crystal	space group	system	theory	remark	result	expt.
Ga4SnAs2S	I-42m, tetragonal	-	r2SCAN+rVV10	-	net magnetic moment μ 0.00 μB/atom	-
kesterite-type Cu2ZnGeS4	-	-	DD-r2SCANH with spin-orbit coupling	-	computed Eg 1.84 eV	band gap 2.25 eV (single crystal, spectroscopic ellipsometry at room temperature)
alpha-Gd2Mo3O12	-	(11-1)-oriented surface	r2SCAN+U+rVV10	-	surface formation energy 0.69 J/m²	-
BiTeSe	C2/m, monoclinic	-	HSE06 with spin-orbit coupling	-	computed Eg 0.30 eV	-
Mn5Ni8Sn3	R-3m	-	r2SCAN+rVV10	-	maximum atomic magnetic moment μ_max 3.80 Bohr magnetons; μ0M 1.26 T; absolute value of the spin polarization at EF 33 %; lowest energy among non-FM spin configurations, referenced to FM 10 meV per magnetic atom	-
MgHg3Te4	P-43m, cubic	point defect Hg_{Te}	the study of a defect in DD-RSH-CAM (with r2SCAN+rVV10's lattice and size correction)	-	DD-RSH-CAM donor transition level below the conduction band minimum 0.14 eV; distance of the deepest charge transition level from the closer band edge, calculated with DD-RSH-CAM 0.14 eV	-
Cu2GeSe2S	Cc, monoclinic	neutral point defect V_{Cu}	DFT-r2SCAN	-	net magnetic moment of the vacancy supercell relative to the pristine supercell 0.00 Bohr magnetons	-
HfSe2	Fd-3m	-	DFT-r2SCAN	-	ΔEf -1.54 eV per atom	-
MgV4O8	Imm2, orthorhombic	-	DFT-HSE06	-	computed min. direct gap 2.31 eV; density 4.07 g/cm³; formation energy with respect to competing phases 84 meV atom⁻¹	-
Cu2InS3	Fdd2, orthorhombic	-	DFT-r2SCAN	-	density 4.73 g/cm³; formation energy with respect to competing phases -5 meV atom⁻¹; cohesive energy 3.71 eV per atom; density of states at the Fermi energy 0.45 per eV per atom	-
Sc3RhO6	R-3, rhombohedral	point defect Ir_{Sc}	r2SCAN, against HSE06's band edges	-	donor transition level below the conduction band minimum 2.50 eV; acceptor ionization energy ΔEA from the valence band edge 2.85 eV; deepest defect energy level (above the VBM or below the CBM, whichever is closer) 1.35 eV	-
Cu3AsSeS3	Cm, monoclinic	(010)-oriented surface	DFT-r2SCAN	on (010), C next to Cu, H to S	DFT-r2SCAN reaction barrier for CH4 dissociation from the adsorbed molecular precursor 2.27 eV; r2SCAN activation energy for CH4 dissociation from the gas phase 2.11 eV; final-state energy for CH4 dissociation onto adjacent sites (r2SCAN) 1.25 eV; r²SCAN transition state energy for dissociative chemisorption of CH4 2.11 eV	-